Simulation summary

compound; symmetry; case; method; volume [Å³/atom]; measured
W2BSi; P-6m2, No. 187; -; PBEsol; 12.9; -
phi-AgIn2; I4/mcm; -; r2SCAN; 22.4; volume 22.17 Å³/atom (diffraction)
ZrW2; Fd-3m; +1% biaxial strain in the (110) plane; EAM (force field); 18.7; unstrained ZrW2 (Fd-3m): volume 18.36 Å³/atom (diffraction)
ordered Ga0.25Al0.75N; I-42m, No. 121; -4.5% biaxial strain in the (100) plane; PBE; 10.4; -
tetragonal ZnF2; -; +2% biaxial strain in the (001) plane; PBEsol; 11.9; unstrained ZnF2 (P42/mnm): volume 11.56 Å³/atom (293 K, diffraction)
Mg2ZnO3; I4/mmm, No. 139; -; PBEsol; 9.5; -
cubic KTaO3; -; at 4 GPa; PBEsol; 12.5; KTaO3 (Pm-3m) at ambient pressure: volume 12.69 Å³/atom (298 K, diffraction)
AuInSb; P4/nmm, No. 129; -; SevenNet-0 (machine-learned potential); 26.1; -
NaNCO; R3m; -1.2% biaxial strain in the (0001) plane; WC; 14.1; unstrained NaNCO (R3m): volume 13.93 Å³/atom (diffraction)
zinc-blende BP; F-43m; -; PBE; 11.7; volume 11.77 Å³/atom (diffraction)
LiF; Fm-3m, No. 225; +1% biaxial strain in the (111) plane; PET-OMat-S (machine-learned potential); 8.5; unstrained LiF (Fm-3m): volume 8.17 Å³/atom (diffraction)
NaCl-type SrTe; -; -; LDA; 35.0; -
chalcopyrite CuInTe2; -; at 3 GPa; LDA; 27.1; CuInTe2 (I-42d) at ambient pressure: volume 29.33 Å³/atom (diffraction)
anatase (TiO2); -; -; PBEsol; 11.3; volume 11.36 Å³/atom (diffraction)
Li; Im-3m; at 0.5 GPa; PET-MAD-S 1.6 (machine-learned potential); 20.5; Li (Im-3m) at ambient pressure: volume 21.61 Å³/atom (293 K, diffraction)
hexagonal VB2; -; -; r2SCAN; 7.8; volume 7.82 Å³/atom (diffraction)